Simulation summary

B2 Ba2 Ca1 O6 [C2/m, no. 12] was studied in PBE, where its mass density equals 4.40 g/cm³, its decomposition energy ΔE_d (compound minus competing phases) equals -25 meV atom⁻¹ and its atomization energy per atom equals 6.21 eV per atom.
NV⁻ in 3C-SiC with cap Ge+Ge+Ge at (−2, −2, +1.5)% strain was studied in ΔSCF r2SCAN with Berry-phase dipoles, where its Stark-effect dipole Δp_z equals 0.978 D.
Within r2SCAN+rVV10, with faces that a learned potential relaxed and DFT didn't, Ca1 Cd2 Sb2 [P-3m1, no. 164] (face: (0 0 1)) is found to have a 5 nm particle formation energy from slabs optimized with a machine learning potential rather than DFT of -0.456 eV per atom.
Within PBEsol, CeOSe [P4/nmm] is found to have an energy to promote an f electron to empty band states (Hubbard-I limit) of 0.3 eV.
Within HSE06, C1 F2 Sc2 [P-3m1, no. 164] is found to have a computed band-gap energy of 1.9 eV.
In2 La1 Pd1 [Cmcm, no. 63] was studied in r2SCAN, where its formation energy from the elements equals -0.8 eV per atom.
Within RPBE, a Cu2 Ge2 Np1(101) slab [I4/mmm, no. 139] is found to have a RPBE-calculated hydrogen adsorption energy ΔE_H* of -0.60 eV, a RPBE-calculated adsorption energy E_ads for CH3 of 0.52 eV and an E_ads(H) − E_ads(CH3) (RPBE) of -1.12 eV.
G-phase MnAl12 was studied in r2SCAN, where its volume equals 16 Å^3/atom.
a NiAs-type TiSe(11-20) slab [P6_3/mmc, no. 194] was studied in PBE, where its work function equals 3.8 eV.
Within r2SCAN, ζ-Fe2N-type W2C is found to have a formation energy from the elements of 0.0 eV per atom. In experiments on W2C (phase not stated), the formation enthalpy is -6.3 kcal/mol, or -0.0911 eV/atom (298 K, combustion calorimetry).
Ga-doped Ge (10^20.41 cm⁻³) grown at 700 °C was studied in VASP (PBEsol with hybrid band edges), where its log₁₀ of the valence-band hole concentration in cm⁻³ equals 20.41 and its log₁₀ solid solubility (cm⁻³) equals 20.49.
Within r2SCAN, CoB [Cmcm] is found to have a mass density of 7.60 g/cm³, a decomposition energy ΔE_d (compound minus competing phases) of 20 meV atom⁻¹, an atomization energy per atom of 5.73 eV per atom and a density of states at the Fermi level of 0.31 per eV per atom. As measured, CoB (orthorhombic, Pnma) has a density of 7.25 g/cm³.
a Li1 Te3 Th2(0001) slab [P-3m1, no. 164] was studied in r2SCAN+rVV10, where its work function equals 3.1 eV.
a Ba3 Sc1 Te5(10-10) slab [P6_3/mcm, no. 193] was studied in r2SCAN+rVV10, where its E_surf equals 0.5 J/m^2.
Within PBEsol, BaRh2 [I41/amd] is found to have a mass density of 8.11 g/cm³ and a density of states at the Fermi level of 1.39 per eV per atom.
a B1 Ru1(10-11) slab [P6_3/mmc, no. 194] was studied in PBE, where its E_surf equals 2.2 J/m^2.
Within r2SCAN, the (101) surface of YScAu [Pnma] is found to have an E_surf of 1.3 J/m^2.
Within band alignment in G0W0 (on r2SCAN's bands), an Ar1 Ba1 O2 Tl2(0001) slab [R-3m, no. 166] is found to have a G0W0 ionization potential of the most stable surface of 5.97 eV and an electron affinity from one-shot GW of 2.47 eV.
Within r2SCAN+rVV10, a Ge4 Ir4 K3(110) slab [I-43m, no. 217] (same orientation, cut at a different position) is found to have an E_surf of 1.0 J/m^2.
Within r2SCAN, As2 Cu1 Sm1 [P4/nmm, no. 129] (remark: 4f moments left out) is found to have a magnetic moment per atom of 0.0 μB per atom.
Within r2SCAN+rVV10, rock-salt ScBi [Fm-3m] is found to have a mass density of 7.88 g/cm³, an atomization energy per atom of 4.24 eV per atom and a density of states at the Fermi level of 0.16 per eV per atom.
a hole in corundum Al2O3 at strains of −2% and −2% was studied in our DFT code (PBEsol with a tuned U), where its polaron stabilization energy equals 0.544 eV, its migration energy E_m equals 0.539 eV and its optical depth of the trap equals 2.46 eV.
Within r2SCAN+rVV10, a Ga1 O4 Sb1(100) slab [I4_1md, no. 109] is found to have an IE (semilocal DFT) of 8.21 eV and a semilocal EA of 6.44 eV.
LiTiO(PO4) [P21/c] was studied in r2SCAN, where its computed band-gap energy equals 3.6 eV.
ZrNiGa2 [I4mm] was studied in r2SCAN, where its mass density equals 7.87 g/cm³, its decomposition energy ΔE_d (compound minus competing phases) equals 13 meV atom⁻¹, its atomization energy per atom equals 4.63 eV per atom and its density of states at the Fermi level equals 0.37 per eV per atom.
Within PBE, RbPd2P2 [I4/mmm] is found to have a volume of 23 Å^3/atom.
RbPb2F5 [I4/mcm] was studied in r2SCAN, where its formation energy from the elements equals -2.6 eV per atom.
Ge1 Rb2 S3 [C2/m, no. 12] was studied in r2SCAN+rVV10, where its mass density equals 2.90 g/cm³, its decomposition energy ΔE_d (compound minus competing phases) equals 66 meV atom⁻¹ and its atomization energy per atom equals 3.55 eV per atom.
an As1 B4 P3(0001) slab [P3m1, no. 156] was studied in r2SCAN (remark: may be polar), where its E_surf equals 2.3 J/m^2.
Within r2SCAN+rVV10, Ac1 In1 [Pm-3m, no. 221] (without spin polarization) is found to have a volume of 34 Å^3/atom.
CaF2 [Fm-3m] was studied in PBEsol ΔSCF, scaled to measurement, where its position of the lowest-energy 4f-5d absorption band of trivalent cerium equals 4.00 eV and its E_em(Ce³⁺, 5d → 4f) equals 3.91 eV.
a tetragonal KN3(112) slab was studied in r2SCAN+rVV10, where its E_surf equals 0.3 J/m^2.